{"compound": "Be2SbO2", "space_group": "P21/c", "method": "DFT-HSE06", "calculated minimum vertical gap between the valence and conduction bands [eV]": 0.58}
{"compound": "VSiF6", "space_group": "Fm-3m", "method": "DFT-r2SCAN", "magnetic moment per atom [μB per atom]": 0.00}
{"compound": "Ra2SrMoO6", "space_group": "I4/m", "system": "compare: mixture", "method": "RPBE against the same mixture", "RPBE energy relative to the mixture of competing phases [meV per atom]": -31}
{"compound": "CrB2O4F2", "space_group": "Cm", "method": "DFT-HSE06", "calculated bandgap energy [eV]": 3.09}
{"compound": "nickel ferrite", "space_group": "Ima2", "method": "r²SCAN+U", "mass density [g/cc]": 5.16, "formation energy with respect to competing phases [meV per atom]": 121, "experiment": "NiFe2O4 (Fd-3m): density 5.38 g/cm³ (theoretical (fully dense) density)"}
{"compound": "BaCrTeSe", "space_group": "P2_1/m", "method": "DFT-PBE", "formation energy per atom [eV atom⁻¹]": -1.01}
{"compound": "spinel MgRh2O4", "method": "r²SCAN+U+rVV10", "mass density [g/cc]": 6.31}
{"compound": "SnP2F2", "space_group": "Pm", "method": "DFT-HSE06", "calculated bandgap energy [eV]": 1.39}
{"compound": "Na2TlLuO4", "space_group": "P2/m", "method": "DFT-r2SCAN", "calculated minimum vertical gap between the valence and conduction bands [eV]": 1.70}
{"compound": "Y3GaGe", "space_group": "Pmc2_1", "method": "DFT-r2SCAN", "formation energy per atom [eV atom⁻¹]": -0.78}
{"compound": "alpha-strontium", "system": "spin polarisation off", "method": "r²SCAN+rVV10", "mass density [g/cc]": 2.61, "energy of cohesion [eV atom⁻¹]": 1.94, "density of states at the Fermi energy [per eV per atom]": 1.52, "experiment": "Sr (Fm-3m): cohesive energy 1.69 eV per atom (298 K); Sr (α, fcc, Fm-3m): density 2600 kg/m³ (293 K)"}
{"compound": "CsTl4F5", "space_group": "C2/m", "method": "DFT-r2SCAN", "volume [Å^3/atom]": 24.7}
{"compound": "Lu2Bi2Hf3S12", "space_group": "P1", "method": "r²SCAN+rVV10", "calculated bandgap energy [eV]": 1.77}
{"compound": "Tl2ThCl6", "space_group": "C2/c", "method": "r²SCAN+rVV10", "mass density [g/cc]": 5.74, "formation energy with respect to competing phases [meV per atom]": -46, "energy of cohesion [eV atom⁻¹]": 4.13}
{"compound": "calcium zirconate", "space_group": "R-3c", "method": "DFT-HSE06", "calculated minimum vertical gap between the valence and conduction bands [eV]": 5.56, "mass density [g/cc]": 4.55, "experiment": "CaZrO3 (perovskite type, Pnma): density 4.621 g/cm³ (X-ray cell volume)"}
{"compound": "BaRuSbF", "space_group": "P4/nmm", "method": "DFT-r2SCAN", "mass density [g/cc]": 6.88, "formation energy with respect to competing phases [meV per atom]": 9, "energy of cohesion [eV atom⁻¹]": 4.86, "density of states at the Fermi energy [per eV per atom]": 0.20}
{"compound": "SrMnO2", "space_group": "Cmc2_1", "method": "r²SCAN+U", "maximum local magnetic moment [μB]": 3.92, "net magnetization [T]": 0.00, "energy of the lowest non-ferromagnetic order relative to the ferromagnetic state [meV per magnetic atom]": -108}
{"compound": "Lu2VW2Si4", "space_group": "P2_1/c", "method": "DFT-PBE", "magnetic moment per atom [μB per atom]": 0.00}
{"compound": "Pt2HfAl", "space_group": "P6_3/mmc", "method": "DFT-r2SCAN", "compression modulus [GPa]": 200}
{"compound": "CsRbPa2S6", "space_group": "P2_1/m", "method": "r²SCAN+rVV10", "formation energy per atom [eV atom⁻¹]": -1.78}
{"compound": "vanadium oxydibromide", "space_group": "Imm2", "method": "r²SCAN+rVV10", "formation energy per atom [eV atom⁻¹]": -1.64}
{"compound": "SrSm2BeO5", "space_group": "I4/mcm", "method": "the Hubbard-I limit (on PBEsol, with multiplets scaled to measurement)", "f-ion valence in the Hubbard-I approximation": 3, "Hubbard-I charge-transfer energy ΔCT (filled bands → f shell) [eV]": 4.1}
{"compound": "Tl2AgAsS4", "space_group": "I-42m", "method": "r²SCAN+rVV10", "calculated bandgap energy [eV]": 1.33}
{"compound": "Ba5IrGe2", "space_group": "Fmmm", "method": "DFT-r2SCAN", "volume [Å^3/atom]": 35.9}
{"compound": "Mn2FeGe", "space_group": "Cmcm", "method": "DFT-r2SCAN", "volume [Å^3/atom]": 12.9}
{"compound": "MnGeF6", "space_group": "R-3", "method": "r²SCAN+rVV10", "formation energy per atom [eV atom⁻¹]": -2.82}
{"compound": "LiGe3SbTe5", "space_group": "R3m", "method": "DFT-HSE06", "calculated bandgap energy [eV]": 1.02}
{"compound": "LiSb3O8", "space_group": "P2", "method": "DFT-HSE06", "calculated bandgap energy [eV]": 3.36}
{"compound": "LaFeIrO6", "space_group": "P312", "method": "r²SCAN+U", "magnetic moment per atom [μB per atom]": 0.00}
{"compound": "Ba2MgTeO6", "space_group": "Fm-3m", "method": "r²SCAN+D3", "mass density [g/cc]": 6.54, "formation energy with respect to competing phases [meV per atom]": -98}
{"compound": "Cr3O5", "space_group": "C2/m", "method": "r²SCAN+U", "magnetic moment per atom [μB per atom]": 0.00}
{"compound": "Rb4EuSi2Te6", "space_group": "C2", "method": "DFT-PBE", "mass density [g/cc]": 4.14, "formation energy with respect to competing phases [meV per atom]": -3, "energy of cohesion [eV atom⁻¹]": 3.07}